Computed values

Pt3Ni (P4/mmm), +1.6% uniaxial strain along [001] by WC => calculated band gap 0.0 eV
Ca5S4Se (C2/m) by PBEsol => calculated band gap 2.0 eV
C3 P1 Zr4 (R-3m) by HSE06 => calculated band gap 0.0 eV
Ag6 Ca1 Ge2 (P4/mmm) by HSE12s => calculated band gap 0.0 eV
BaPbAu2As2 (P-3m1), +1.6% biaxial strain in the (11-20) plane, other dimensions held by HSE06 => calculated band gap 0.0 eV
Cd1 Mg1 O4 Zn2 (R3m), -1% uniaxial strain along [0001] by r2SCAN => calculated band gap 0.9 eV
Co2 Er1 Zr1 (Fm-3m), +3% biaxial strain in the (110) plane, other dimensions held by HISS => calculated band gap 0.0 eV
Co4 Fe3 Pt3 (P3m1) by optB86b-vdW => calculated band gap 0.0 eV
F6 Rb3 Sb1 (R3), -2% biaxial strain in the (0001) plane by mBJ => calculated band gap 6.0 eV
As1 Ir1 Zr1 (P4/nmm) by mTASK => calculated band gap 0.0 eV
Ca5Bi2O2 (P4/mmm), +3.6% biaxial strain in the (001) plane, other dimensions held by r2SCAN => calculated band gap 1.3 eV
Ir1 Li1 Se2 (P-3m1), at 4 GPa by WC => calculated band gap 0.6 eV
Al1 Pt1 Zr1 (P-62m), -2% uniaxial strain along [1-100] by HSE12s+SOC => calculated band gap 0.0 eV
C8H10N2O3 (Cc), at 2 GPa by r²SCAN+D4 => calculated band gap 2.7 eV
Co1 Cu3 (Pm-3m), spins tetrahedral by HSE06 => calculated band gap 0.0 eV
Co1 Fe1 Ni1 Pt1 (P2/m), -1% biaxial strain in the (100) plane by PBEsol => calculated band gap 0.0 eV
Ag1 Au1 Cl6 (P312), +1.5% biaxial strain in the (0001) plane by HSE06 => calculated band gap 1.3 eV
Be1 Cd3 S2 Se2 (R3m) by PBEsol => calculated band gap 0.8 eV
Co2 Mn1 Ni9 (I4/mmm), I4/mmm order with 67% unlike pairs by r2SCAN => calculated band gap 0.0 eV
Ga1 P1 W1 (C2) by MS2 => calculated band gap 0.0 eV
B2Al6N4Sb3As (Cm) by HSE06 => calculated band gap 0.0 eV
beta-indium monoselenide (P63/mmc), +2% uniaxial strain along [0001], other dimensions held by HSE06+D3 => calculated band gap 1.4 eV; vs measured: InSe (P63/mmc): band gap 1.34 eV (as the energy of the lowest free exciton, at 17 K, by optical absorption, on a single crystal)
lithium aluminum selenide (LiAlSe2) (I-42d) by DD-RSH-CAM => calculated band gap 4.6 eV; vs measured: LiAlSe2 (Pna21): band gap 3.6 eV (powder, optical band gap)
La2SbTe (Imma) by v2-sregTM => calculated band gap 0.0 eV